Calculated properties

WNi (P4/mmm, no. 123), under biaxial strain of -3.6% in the (001) plane / GGA-PBEsol / volume per atom: 12.6 Å³ per atom
Zr3CoNi4Si4 (Pm, no. 6), fixed Ti3CoNi4Si4 cell / r²SCAN / DOS near EF (about ±0.4 eV): 0.559 states/eV per atom
BaSrTi2O6 (Pmm2), at 9 GPa / GGA-PBEsol / static relative permittivity: 279.9; vs lab value: Ba0.5Sr0.5TiO3 (alloy, Pm-3m) at ambient pressure: static permittivity 1994 (ceramic, 298 K, at 100 MHz)
La4Mn3FeSi4 (Pmm2, no. 25) / WC / calculated band gap: 0.00 eV
SiGe2N4 (P21/m) / GGA-PBE / volume per atom: 12.0 Å³ per atom
La2PbSnO6 (R-3) / SevenNet-l3i5 (machine-learned potential) / formation energy: -2.38 eV atom⁻¹
LaScB2S6 (R-3, no. 148) / PBE0 / calculated smallest valence-to-conduction band gap at the same k-point: 3.890 eV
TiTaRuCo5 (Pmm2, no. 25) / MACE-MPA-0 (machine-learned potential) / volume per atom: 12.4 Å³ per atom
AlB5P6 (Amm2, no. 38), at 1 GPa / GFN1-xTB (tight binding) / volume per atom: 16.7 Å³ per atom
Ba2YInSe5 (Cmc21), +3% biaxial strain in the (001) plane / PBE0@PBE / calculated smallest valence-to-conduction band gap at the same k-point: 2.490 eV; vs lab value: unstrained Ba2YInSe5 (Cmc21): band gap 2.31 eV (powder, diffuse reflectance)
W2TiRuO8 (Pm, no. 6) / r²SCAN / DOS near EF (about ±0.4 eV): 0.368 states/eV per atom
Cs2HgTe2 (Pbam, no. 55) / GGA-PBEsol / ρ_calc: 5.110 g/cm3 / mean distance to the closest neighbouring atom: 3.122 Å / unit-cell parameter a: 8.713 Å / unit cell dimension b: 10.63 Å / unit cell dimension c: 5.064 Å / average first-shell bond length around the Te site: 2.618 Å
BiCrS2Br2 (Pmm2) / r²SCAN / DOS near EF (about ±0.2 eV): 0.173 states/eV per atom / spin polarization ratio near the Fermi energy: 99.36 % / highest spin magnetic moment among all atomic sites: 3.125 Bohr magnetons
VNbO4 (Cmmm, no. 65), under biaxial strain of +0.5% in the (001) plane / GGA-PBEsol / DOS near EF (about ±0.2 eV): 0.545 states/eV per atom / spin polarization ratio near the Fermi energy: 81.52 % / highest spin magnetic moment among all atomic sites: 1.470 Bohr magnetons / strain energy: 0.491 meV per atom / mean in-plane normal stress in the tension-positive convention: 1.859 GPa
sphalerite-type cadmium(II) telluride, under biaxial strain of +2.4% in the (001) plane / PET-OMAD-S (machine-learned potential) / strain energy: 4.659 meV per atom / mean in-plane normal stress in the tension-positive convention: 0.898 GPa
LuBiAl2O6 (R32) / HSE06@PBE / calculated band gap: 3.75 eV
Si2CGe (Cm, no. 8), under biaxial strain of -1.5% in the (001) plane / LDA / DOS near EF (about ±0.2 eV): 0.355 states/eV per atom
W4S7Se (P3m1, no. 156), under biaxial strain of +2.4% in the (0001) plane / r2SCAN+rVV10 / volume per atom: 19.1 Å³ per atom
Ba2TiSnO6 (P4/mmm) / MACE-MPA-0 (machine-learned potential) (remark: without LO-TO splitting) / highest Γ-point phonon frequency: 644 cm-1
SnSi2Ge3 (Cm) / GGA-PBE / formation energy: 0.07 eV atom⁻¹
AuIn2 (P-3m1, no. 164) / GGA-PBEsol / DOS near EF (about ±0.2 eV): 0.354 states/eV per atom / mean Fermi speed: 11.24 10⁵ m/s / isotropic shear modulus μ (Hill approximation): 14.19 GPa / E_VRH: 39.11 GPa / elastic constant C11: 58.14 GPa / elastic constant C12: 38.56 GPa
AlBNAs (R3m, no. 160), under biaxial strain of -1.5% in the (0001) plane / GGA-PBEsol / calculated band gap: 0.00 eV
In5P4Sb (I-4m2, no. 119), -1% uniaxial strain parallel to [100] / PET-MAD-S 1.6+D3(BJ) (machine-learned potential) / volume per atom: 26.9 Å³ per atom
MnCuP (Pnma, no. 62), fixed MnNiP cell / optB86b-vdW / total magnetic moment per atom: 0.35 μ_B/atom